First-principles data

With SevenNet-0 (machine-learned potential), we obtain for La2Y3LuO9 (Cm) (-3% biaxial strain in the (100) plane) a volume of 14.5 Å³ per atom.

With PBEsol, we obtain for KLiTe (P4/nmm) a lattice constant a of 4.778 Å, a lattice constant c of 7.653 Å, a density of 3.301 g/cm³, a mean distance to the nearest neighbour of 3.058 Å, a shortest distance from Li to its first shell of neighbours of 2.834 Å and a longest distance from Li to its first shell of neighbours of 2.834 Å. Experimentally, it has a = 4.839 Å (Guinier X-ray powder diffraction).

With bond-order (force field), we obtain for zinc-blende CdTe (F-43m) (-0.5% uniaxial strain along [111]) (remark: without LO-TO splitting) a top optical phonon of 185 cm⁻¹. Experimentally, unstrained CdTe (F-43m) has a highest zone-centre phonon of 141 cm⁻¹ (Raman scattering).

Calculations on tetragonal Sr2RuNbO6 (I4/m, no. 87) (+1.6% biaxial strain parallel to (001), zero out-of-plane strain) with MACE-MPA-0 (machine-learned potential) yield an energy relative to the unstrained cell of 6.712 meV/atom and a mean in-plane stress, positive in tension of 4.926 GPa.

Calculations on trigonal HfTiN2 (P3m1, no. 156) with MACE-MPA-0 (machine-learned potential) yield a shear modulus (Hill average) of 144.1 GPa, a Young's modulus (Hill average) of 365.7 GPa, an elastic constant C11 of 455.4 GPa, an elastic constant C12 of 164.0 GPa, an elastic constant C13 of 176.4 GPa and an elastic constant C33 of 427.4 GPa.

With LDA, we obtain for tetragonal Sc5In2N7 (I4/mmm, no. 139) (remark: doubtful: it includes the strain energy of another functional's geometry) an energy of formation of -1.66 eV per atom.

With PBE, we obtain for rock-salt HfN (Fm-3m) (+2.25% biaxial strain in the (001) plane) a density of states within about 0.2 eV of the Fermi level of 0.324 states/eV per atom, a mean Fermi velocity of 10.18 10⁵ m/s, an energy relative to the unstrained cell of 22.06 meV/atom and a mean in-plane stress, positive in tension of 12.44 GPa.

With PBE+D3(BJ), we obtain for trigonal VHfTaSe6 (P3m1, no. 156) (+1.5% (0001) biaxial strain) a lattice constant a of 3.569 Å, a lattice constant c of 17.80 Å, a density of 7.479 g/cm³, a mean distance to the nearest neighbour of 2.595 Å, a shortest distance from Se to its first shell of neighbours of 2.525 Å and a longest distance from Se to its first shell of neighbours of 2.644 Å.

With SevenNet-l3i5 (machine-learned potential), we obtain for rhombohedral LuGaAl2O6 (R3, no. 146) (remark: without LO-TO splitting) a top optical phonon of 680 cm⁻¹.

With HSE06, we obtain for orthorhombic zirconium titanate (Cmmm, no. 65) (+1% (001) biaxial strain) a theoretical band gap of 3.55 eV. Experiment gives unstrained ZrTiO4 (alloy, Pbcn) a band gap of 3.65 eV (diffuse reflectance at room temperature).

With PBE, we obtain for rhombohedral Ge3Si3N8 (R3, no. 146) (-3.6% (0001) biaxial strain) a theoretical band gap of 3.11 eV.

With PET-MAD-S 1.6 (machine-learned potential), we obtain for orthorhombic CdZnSeTe (Pmm2, no. 25) (remark: without LO-TO splitting) a top optical phonon of 183 cm⁻¹.

Calculations on orthorhombic Hf2ZrRuN4 (Pmmm, no. 47) (+0.8% (001) biaxial strain) with PBE yield a theoretical band gap of 0.00 eV.

With PBE, we obtain for cubic gallium(III) phosphide (Pa-3, no. 205) an energy of formation of -0.25 eV per atom. In experiments on GaP (sphalerite, F-43m), the formation enthalpy is -24.4 kcal/mol (298 K, dissociation pressure).

Calculations on rhombohedral IGZO (R3m, no. 160) (+1.5% (0001) biaxial strain) with PBE yield a volume of 12.3 Å³ per atom.

With r2SCAN, we obtain for trigonal VMoN2 (P-3m1, no. 164) (uniaxial [0001] strain of +3%, laterally clamped) a theoretical band gap of 0.00 eV.

With PW91, we obtain for a 2D sheet of WTiMoS6 an electron affinity of 5.88 eV.

With GLLB-SC, we obtain for orthorhombic GaAl5As6 (Pmm2, no. 25) a hole mass (harmonic mean over directions) of 0.250 m_e.

With PET-OMat-S (machine-learned potential), we obtain for tetragonal ZrHfO4 (P-4m2, no. 115) (+2% (001) biaxial strain) an energy relative to the unstrained cell of 15.13 meV/atom and a mean in-plane stress, positive in tension of 10.25 GPa.

With HSE06, we obtain for wurtzite aluminum arsenide (fixed GaAs cell) a theoretical band gap of 2.40 eV. When unstrained AlAs (zinc blende, F-43m) is measured, the band gap is 2.1 eV (photoresponse of surface barrier contact).

Calculations on a sheet of WMoO6 with PBEsol (remark: doubtful) yield an ionization potential of 8.08 eV.

With optB88-vdW, we obtain for a 2D sheet of SnSSe (remark: doubtful) an electron affinity of 5.98 eV.

Calculations on cubic CaZrO3 (Pm-3m) with WC yield a mean electron mass of 0.50 electron masses.

With PBE, we obtain for tetragonal CsKAu2 (P4/mmm, no. 123) (remark: doubtful: the gap is so narrow that the bands may be inverted) a mean electron mass of 0.28 electron masses.

With r2SCAN, we obtain for TiNb2CN2 (P3m1) (-1.2% uniaxial strain along [11-20]) a theoretical band gap of 0.00 eV.

With r2SCAN, we obtain for monoclinic Cd6TeS3Se2 (Cm, no. 8) (+0.5% (001) biaxial strain) a mean electron mass of 0.12 electron masses.

With PBE0@PBE, we obtain for BaMgTe4 (P21/c) a theoretical smallest direct gap of 2.365 eV.

Calculations on L12 Pt3Fe (Pm-3m, no. 221) with SCAN (remark: not the ground state) yield a density of states within about 0.2 eV of the Fermi level of 0.807 states/eV per atom, a mean Fermi velocity of 4.177 10⁵ m/s, a spin polarisation near the Fermi level of -17.10 % and a largest spin moment on one atom of 3.532 μB. Experimentally, it has an ordered moment of 3.3 μB (Cu3Au type, for Fe, 0 K, saturation moment).

Calculations on orthorhombic MgZn2O3 (Cmc21, no. 36) (-0.8% [010] uniaxial strain) with PBE yield a theoretical smallest direct gap of 1.368 eV. In experiments on MgZn2O3 (alloy, P63mc), the band gap is 3.99 eV (film, optical transmission).

With GFN1-xTB (tight binding), we obtain for zinc-blende SiGe (F-43m, no. 216) (+0.75% (001) biaxial strain) a volume of 23.3 Å³ per atom.

Calculations on tetragonal Ba2TiSnO6 (P4/mmm, no. 123) with PBE yield a theoretical smallest direct gap of 2.033 eV.

With r2SCAN+D3(BJ)-ATM, we obtain for trigonal Ga8Se5S3 (P3m1, no. 156) a hole mass (harmonic mean over directions) of 0.392 m_e.